In2AlPSb2 (space group Cm) (biaxial ε∥ = +0.8%, (001) plane) was studied in optB88-vdW, where its calculated energy band gap equals 0.00 eV.
Within r2SCAN meta-GGA, In4AlPAs4 (space group Cm) (biaxial ε∥ = -3%, (010) plane) is found to have an average electron effective mass of 0.06 m₀.
Sr2HfSnO6 (space group C2/m) was studied in DFT (PBE) (remark: doubtful), where its harmonic mean of the directional hole effective masses equals 2.078 m₀.
Within PBE+U, Ge2Mn3O8 (space group P2_1/c) is found to have an average volume per atom of 12.4 Å^3/atom.
Within PBE+D3(BJ), ordered WSe0.5Te1.5 (space group P3m1) (under biaxial strain of -2.4% in the (0001) plane, other dimensions fixed) is found to have a min. optical phonon freq. at Γ (imag. as negative) of 31.42 cm⁻¹.
NbC (space group P6_3/mmc) was studied in DFT (PBE), where its average volume per atom equals 13.2 Å^3/atom. Experimentally, NbC (Fm-3m) has a volume of 11.16 Å³/atom (diffraction).
wurtzite HgTe (space group P63mc) was studied in RPBE, where its average volume per atom equals 38.5 Å^3/atom. When HgTe (F-43m) is measured, the volume is 33.85 Å³/atom (diffraction).
Within TPSS, L12 Pd3Fe is found to have a magnetic moment of 1.09 μ_B/atom. Measurements on it find a saturation moment per atom of 1.1 μB (magnetic induction).
Within MACE-MPA-0 (machine-learned potential), KInClBr (space group P4mm) (+1% biaxial strain in the (100) plane) is found to have an E(ε) − E(0) of 0.653 meV per atom and a direction-averaged in-plane stress σip (positive for tension) of 0.322 GPa.
PtHgSi (space group F-43m) was studied in DFT (PBEsol), where its density of states N(E) averaged over approximately EF ± 0.2 eV equals 0.482 states/eV per atom and its ⟨vF⟩ equals 8.393 10⁵ m/s.
ScB5P6 (space group Amm2) was studied in r2SCAN+D3(BJ)+SOC, where its density of states N(E) averaged over approximately EF ± 0.4 eV equals 0.189 states/eV per atom.
Within r2SCAN meta-GGA, ordered Hf0.5Ti0.5C (space group C2/m) (biaxial ε∥ = +1.2%, (100) plane) is found to have a density of states N(E) averaged over approximately EF ± 0.2 eV of 0.127 states/eV per atom, an E(ε) − E(0) of 5.403 meV per atom and a direction-averaged in-plane stress σip (positive for tension) of 6.375 GPa.
Within PET-MAD-S 1.6 (machine-learned potential), ordered Mg2Si0.5Ge0.5 (space group R-3m) (under biaxial strain of +1.6% in the (0001) plane, other dimensions fixed) is found to have a min. optical phonon freq. at Γ (imag. as negative) of 110.5 cm⁻¹.
CaC2-I was studied in DFT (PBEsol), where its average volume per atom equals 15.6 Å^3/atom. Experimentally, CaC2 (P-1) has a volume of 16.32 Å³/atom (diffraction).
2H-GaP (ε_[1-100] = +1%, uniaxial) was studied in DFT (PBEsol), where its calculated energy band gap equals 1.19 eV. In the lab, GaP (P63mc) shows a band gap of 2.19 eV (nanostructure, film, 10 K, photoluminescence excitation).
Within PET-OMat-S (machine-learned potential), NbTaW2Mo4 (space group R-3m) is found to have a bulk modulus K of 247 GPa.